Simulation summary

[r2SCAN+U] cubic AcMn3Ga4O12 in Im-3: shortest Mn–O distance = 1.93 Å, shortest Ga–O distance = 1.99 Å, shortest Ac–O distance = 2.68 Å
[r2SCAN+rVV10] triclinic C28H46Ni in P-1: hole effective mass mh* at 2° to the [1−10] axis = 6.8 m_e, hole effective mass mh* at 8° from [001] = 17 m_e
[r2SCAN shifted to the HSE06 gap] tetragonal CuO in P42/mmc: static refractive index n(0) = 2.52, optical dielectric constant = 6.35, 589 nm refractive index = 2.76, birefringence in the long-wavelength limit = 0.327, birefringence (λ = 589 nm) = 0.404, V-number = 6.8 [experiment: CuO (C2/c): electronic permittivity 6.45 (polycrystal, ellipsometry); CuO (tenorite, C2/c): refractive index 2.63 (at 589 nm, single value given for biaxial crystal), size of the birefringence 0.54 (single crystal)]
[r2SCAN] orthorhombic Sr3GaAlSi2 in Imm2: average net Bader charge per Sr atom = 1.33 e, average net Bader charge per Ga atom = -1.07 e, average net Bader charge per Al atom = 0.92 e, average net Bader charge per Si atom = -1.92 e
[r2SCAN] Yb2O2Te in P-3m1: spontaneous magnetization = 0.18 T, spin polarisation at the Fermi level = -91 %
[r2SCAN] orthorhombic LiCaSb in Pnma: 11 component of the elastic stiffness tensor in Voigt notation = 85.2 GPa, 12 component of the elastic stiffness tensor in Voigt notation = 20.3 GPa, 13 component of the elastic stiffness tensor in Voigt notation = 11.2 GPa, 22 component of the elastic stiffness tensor in Voigt notation = 87.8 GPa, 23 component of the elastic stiffness tensor in Voigt notation = 32.6 GPa, 33 component of the elastic stiffness tensor in Voigt notation = 53.2 GPa
[r2SCAN+U] LiMn2GeO6 in P1: hole effective mass at 9° from the normal to the ac plane = 1.5 m_e, hole effective mass mh* at 11° to the [10−1] axis = 4.0 m_e, hole effective mass mh* at 16° to the [101] axis = 4.3 m_e
[r2SCAN] orthorhombic Mg2Ni in Fddd: nearest-neighbour Ni–Ni distance = 2.60 Å, shortest Mg–Ni distance = 2.63 Å
[r2SCAN] SrAgGa2 in R-3m: hyperbolic bandwidth = 0.00 eV, mean imaginary part of the interband dielectric function from 800 to 2500 nm = 30
[r2SCAN] tetragonal SrLa2YRu in P4/mmm: ε″ (interband, 3 eV) = 13, ε″ (interband, 5 eV) = 3.6
[r2SCAN+U] Ti2OF5 in P3221: mean Ti Bader volume = 7.4 Å³, mean O Bader volume = 16.8 Å³, mean F Bader volume = 15.1 Å³
[r2SCAN+rVV10] orthorhombic Sr3Pt2Bi3 in Cmcm: average net Bader charge per Sr atom = 1.37 e, average net Bader charge per Pt atom = -1.28 e, average net Bader charge per Bi atom = -0.51 e
[r2SCAN] MgAu4Al in C2/m: volume per atom = 16.9 A^3/atom
[HSE06] monoclinic Cs3YU2Se6 in C2/m: calculated Eg^dir = 1.10 eV
[GW (G₀W₀@r2SCAN)] cubic Zn4B6O12Se in I-43m: calculated Eg^dir = 7.21 eV, quasiparticle renormalization factor Z at the VBM = 0.82, quasiparticle residue at the bottom of the conduction band = 0.85, bandgap calculated with spin–orbit coupling (SOC) = 7.17 eV, calculated minimum direct band gap with spin-orbit coupling = 7.17 eV [experiment: band gap 4.42 eV (optical)]
[r2SCAN] tetragonal RhIrGaAl in P4mm: ε″ (interband, 3 eV) = 13, ε″ (interband, 5 eV) = 6.1